CoNiBr4, two-dimensional (2D) nanosheet
functional: GGA-PBE
total magnetic moment per atom: 0.82 Bohr magnetons per atom

B6P (boron subphosphide) (space group R-3m), under an applied pressure of 1.5 GPa
functional: HSE06@PBE
remark: doubtful: the k-points may have missed a band edge, or a crossing of bands
calculated energy gap: 3.50 eV
experiment: B6P (rhombohedral, R-3m) at ambient pressure: band gap = 3.4 eV (298 K, indirect)

ordered CdS0.5Te0.5 (space group P3m1)
functional: GGA-PBEsol
average volume per atom: 29.3 Å³/atom

SnPbSi6 (space group P-42m)
functional: r2SCANh
calculated minimum direct band gap: 0.325 eV

ordered Hf0.75Zr0.25S2 (space group C2/m), (100) plane strained biaxially by -1.5%
functional: PBE+D3(BJ)
lattice constant a: 23.91 Å
b: 3.557 Å
c: 6.152 Å
theoretical density: 5.803 g/cc
avg. NN distance rNN: 2.526 Å
shortest S–X distance (X in the first shell): 2.522 Å

Ag5In4Sn (space group Cm)
functional: r²SCAN
lattice constant a: 19.44 Å
b: 3.089 Å
c: 7.196 Å
theoretical density: 8.594 g/cc
avg. NN distance rNN: 2.899 Å
lattice angle β of the conventional cell: 92.01 degrees

CoSe (cobalt monoselenide) (space group P63/mmc)
functional: r²SCAN
mean density of states in a window of roughly ±0.2 eV centred on EF: 0.764 states/eV per atom

KTaO3 (space group Pm-3m), +3% uniaxial strain along [110]
functional: LDA
frequency of the lowest Γ-point optical mode (negative values denote imaginary frequencies): -35.96 cm⁻¹
mean high-frequency relative permittivity: 5.515
mean long-wavelength refractive index: 2.348
experiment: unstrained KTaO3 (Pm-3m): electronic permittivity = 4.592; unstrained KTaO3 (cubic perovskite, Pm-3m): refractive index = 2.24 (single crystal, paraelectric phase)

Mn6PbGe (space group P4/mmm)
functional: PET-OMat-S (machine-learned potential)
remark: not the ground state
modulus of rigidity (Hill average): 60.69 GPa
VRH-averaged elastic modulus E: 150.9 GPa
C11: 198.9 GPa
C12: 7.65 GPa
C13: 81.50 GPa
C33: 143.3 GPa

AgCl (space group F-43m), +3% uniaxial strain along [110]
functional: GGA-PBE
average volume per atom: 27.8 Å³/atom
experiment: unstrained AgCl (Fm-3m): volume = 21.33 Å³/atom (diffraction)

InGaAl2Se6 (space group Cm), +2.4% biaxial strain in (001), no Poisson relaxation
functional: GLLB-SC
effective mass of electrons: 0.30 mₑ

MoSeTe (space group P-3m1)
functional: HSE06@PBE
calculated energy gap: 0.77 eV

HfGeSi2O8 (space group Pmmm), under an applied pressure of 20 GPa
functional: r²SCAN
maximum first-shell O–neighbour separation r_max: 1.936 Å
volume strain εV: -6.363 %

B2 CoAl (space group Pm-3m)
functional: CHGNet 0.3.0 (machine-learned potential)
remark: without LO-TO splitting
highest Γ-point phonon frequency: 207 cm⁻¹

La2O3 (lanthanum(III) oxide) (space group P6/mmm), initialized in the P321 phase
functional: GGA-PBE
energy per atom referenced to the Ia-3 structure: 233.4 meV atom⁻¹

ordered Mg0.2Zn0.8S (space group Cm), in the unit cell of CdZn4S5
functional: r²SCAN
calculated energy gap: 2.57 eV

NaYF4 (sodium yttrium tetrafluoride) (space group R-3m), in the unit cell of NaScF4
functional: GGA-PBEsol
static εr: 6.7

YSc6N7 (space group R-3m), (0001) plane strained biaxially by -1%
functional: PET-OMat-S (machine-learned potential)
E(ε) − E(0): 3.354 meV atom⁻¹
mean in-plane stress σ∥ (positive = tensile): -4.546 GPa

ordered Ga0.75Al0.25N (space group P3m1), under uniaxial strain of -1.6% in the [0001] direction
functional: GGA-PBEsol
lattice constant a: 3.174 Å
c: 10.12 Å
theoretical density: 5.497 g/cc
avg. NN distance rNN: 1.919 Å
shortest Ga–X distance (X in the first shell): 1.933 Å
maximum first-shell Ga–neighbour separation r_max: 1.945 Å

cubic BaTiO3 (space group Pm-3m), +1.5% shear strain between [110] and [001]
functional: GGA-PBEsol
remark: without LO-TO splitting
highest Γ-point phonon frequency: 473 cm⁻¹
experiment: unstrained BaTiO3 (tetragonal perovskite, P4mm): highest zone-centre phonon = 520 cm⁻¹ (powder, 300 K, Raman spectroscopy)

CoPtCu (space group P3m1)
functional: GGA-PBE
total magnetic moment per atom: 0.65 Bohr magnetons per atom

PbSiCSn (space group P3m1)
functional: GGA-PBE
remark: doubtful
mean density of states in a window of roughly ±0.2 eV centred on EF: 0.310 states/eV per atom

AsScSeTe2 (space group R3m)
functional: PBE+D3(BJ)
modulus of rigidity (Hill average): 34.44 GPa
VRH-averaged elastic modulus E: 84.57 GPa
C11: 98.66 GPa
C12: 25.69 GPa
C13: 33.73 GPa

MoReP2 (space group P-3m1)
functional: SevenNet-l3i5 (machine-learned potential)
frequency of the lowest Γ-point optical mode (negative values denote imaginary frequencies): 100.1 cm⁻¹